At the HSE06 level, LiCd2InTe2Se2 in Fmm2 shows a mean Se–neighbor distance (4 nearest neighbors) of 2.647 Å.
At the r2SCAN+D3(BJ) level, 1T-vanadium diselenide shows a volume per atom of 20.3 Å³ per atom.
At the GGA-PBEsol level, CuAl in Amm2 shows a N(E) within ~0.2 eV of EF of 0.288 states/eV per atom.
According to PET-OMat-S (machine-learned potential), PtNi2Ga in No. 123 (remark: without LO-TO splitting) has a maximum zone-center phonon frequency (no LO-TO splitting) of 242 cm⁻¹.
According to rVV10, TaSnS3Te in No. 156 has an E_form of -0.58 eV per atom.
According to r²SCAN, V2SiSb3 in No. 115 has a N(E) within ~0.2 eV of EF of 0.474 states/eV per atom, an unscreened plasma energy averaged over polarisation directions of 2.319 eV, an intraband plasma energy for polarisation parallel to the basal plane of 2.509 eV, a c-axis unscreened plasma energy of 1.880 eV, a ρ0λ averaged over transport directions of 29.20 10⁻¹⁶ Ω m² and a basal-plane resistivity scaling figure of merit (ρ0λ) of 24.47 10⁻¹⁶ Ω m².
At the MACE-MPA-0 (machine-learned potential) level, La2Zn2AsSbO2 in No. 99 (+0.8% isotropic strain within the (001) plane) (remark: without LO-TO splitting) shows a maximum zone-center phonon frequency (no LO-TO splitting) of 414 cm⁻¹.
At the r²SCAN level, B6P5N in P-62m shows an electron effective mass of 0.21 m_e.
At the AM05 level, CaNi3ZnAl in P2/m (-1.5% uniaxial strain along [100]) shows a volume per atom of 14.5 Å³ per atom.
At the Stillinger-Weber (force field) level, ZnSe in P6422 shows a volume per atom of 21.6 Å³ per atom. As measured, ZnSe (F-43m) has a volume of 22.55 Å³/atom (diffraction).
According to optB88-vdW, Cs3Au2Cl2Br3 in No. 139 has a volume per atom of 37.0 Å³ per atom.
According to SevenNet-0 (machine-learned potential), SbTeO in No. 139 (remark: doubtful: it relaxed to a cell whose proportions differ from the given one's by over 8%) has a volume per atom of 23.5 Å³ per atom.
According to HISS, stannite-type Cu2HgSnSe4 has a volume per atom of 24.5 Å³ per atom. As measured, it has a volume of 24.25 Å³/atom (diffraction).
At the r²SCAN level, Ga2Se3 in Cc (on the lattice of Ga2S3) shows a calculated Eg^dir of 1.592 eV. Experiment gives unstrained Ga2Se3 (β, Cc) a band gap of 1.98 eV (300 K, electrical).
At the HSE06 level, Ti3Zn2Al in No. 10 shows a calculated Eg of 0.00 eV.
According to GGA-PBEsol, CdHfN2 in No. 141 (using the MgHfN2 cell parameters) (remark: without LO-TO splitting) has a maximum zone-center phonon frequency (no LO-TO splitting) of 618 cm⁻¹.
At the HSE06 level, BaNbP2O8 in No. 12 (ε = +2.25% along [100], all other strain components zero) shows an energy difference ΔE with respect to the unstrained lattice of 1.885 meV/atom and a uniaxial stress (tension positive) of 1.832 GPa.
According to r2SCAN+D4, B3GaSb4 in No. 156 (remark: doubtful: it includes the strain energy of another functional's geometry) has an E_form of 0.32 eV per atom.
According to HSE06, TiAu2Sn in No. 123 has a calculated Eg of 0.00 eV.
At the PET-OMat-S (machine-learned potential) level, ordered In0.2Ga0.6Al0.2N in No. 160 shows a wavenumber of the lowest-lying optical phonon at the Brillouin zone centre (negative if imaginary) of 71.07 cm⁻¹.
According to HSE06+BSE, ordered LiIn0.5Ga0.5S1.5Se0.5 in No. 1 has a n(589 nm) with excitonic effects of 2.526.
According to TASK, LiLa2AuO2Te2 in P-4m2 has a calculated Eg of 1.82 eV.
According to GGA-PBEsol, ordered ZnSi0.75Ge0.25N2 in No. 1 (P = 1.5 GPa) has a wavenumber of the lowest-lying optical phonon at the Brillouin zone centre (negative if imaginary) of 136.8 cm⁻¹, a mean electronic dielectric constant ε∞ of 5.354 and a direction-averaged n(0) of 2.314.
According to mBEEF, ScZr2NbO8 in No. 82 has a calculated Eg^dir of 3.951 eV.